tetragonal O2Ru in No. 136 by PBEsol -> atomic volume 10.3 Å³ per atom; vs measured: volume = 10.45 Å³/atom (diffraction)
ThSi2-type BaGe2 by r²SCAN -> atomic volume 28.2 Å³ per atom; vs measured: volume = 27.76 Å³/atom (diffraction)
trigonal Au2MgSn2Sr in No. 164 by vdW-DF-cx -> atomic volume 23.8 Å³ per atom
tetragonal Ni2Si2Y in No. 139 by MACE-MPA-0 (machine-learned potential) -> atomic volume 15.2 Å³ per atom; vs measured: volume = 14.97 Å³/atom (diffraction)
tetragonal HfS8Si2Ti in No. 119 by r²SCAN -> atomic volume 20.1 Å³ per atom
zincblende GeSi by HSE06 -> atomic volume 21.3 Å³ per atom
tetragonal Ga6HfSc in No. 123 by r²SCAN -> atomic volume 16.8 Å³ per atom
ScZrRhCu in F-43m, at 3 GPa by r²SCAN -> atomic volume 16.8 Å³ per atom
tetragonal Sb2V in No. 140, biaxially strained by -2% in the (110) plane by PET-OMat-S (machine-learned potential) -> atomic volume 19.8 Å³ per atom; vs measured: unstrained Sb2V (I4/mcm): volume = 20.18 Å³/atom (293 K, diffraction)
trigonal BiITe in No. 156 by r²SCAN+D4 -> atomic volume 39.0 Å³ per atom
BaAg2SiS2Te2 in C2, +1.6% biaxial strain in the (001) plane by PBEsol -> atomic volume 26.6 Å³ per atom
tetragonal CaGe2Ru2Sr in No. 99 by PBEsol -> atomic volume 21.5 Å³ per atom
half-Heusler HfPdSn in No. 216, biaxially strained by -1.2% in the (111) plane by r²SCAN -> atomic volume 20.7 Å³ per atom; vs measured: unstrained HfPdSn (F-43m): volume = 20.83 Å³/atom (diffraction)
monoclinic In3Sc2Se6Y in No. 12 by r²SCAN+SOC -> atomic volume 26.5 Å³ per atom
hexagonal As2BaSr in No. 187 by SevenNet-0 (machine-learned potential) -> atomic volume 34.0 Å³ per atom
C15 Laves phase BaPd2 in No. 227 by PET-OMAD-S (machine-learned potential) -> atomic volume 20.7 Å³ per atom
Mg2ScSn in P4/mmm by LDA -> atomic volume 20.5 Å³ per atom
tetragonal CoSc4 in No. 87, biaxially strained by +0.5% in the (100) plane by MACE-MPA-0 (machine-learned potential) -> atomic volume 21.0 Å³ per atom
monoclinic C2CsF2O6Rb5 in No. 6 by SevenNet-l3i5 (machine-learned potential) -> atomic volume 20.6 Å³ per atom
monoclinic GaInV10 in No. 12, biaxially strained by +2% in the (100) plane by r²SCAN -> atomic volume 14.3 Å³ per atom
trigonal CSe2TaV in No. 156, biaxially strained by +0.75% in the (11-20) plane by LDA -> atomic volume 15.5 Å³ per atom
tetragonal CuInSc2 in No. 123, at 1 GPa by PBEsol -> atomic volume 18.9 Å³ per atom
monoclinic HLuSeTe in No. 6 by r²SCAN+D3(BJ) -> atomic volume 25.7 Å³ per atom
WFe in Cmmm by HSE06 -> atomic volume 12.9 Å³ per atom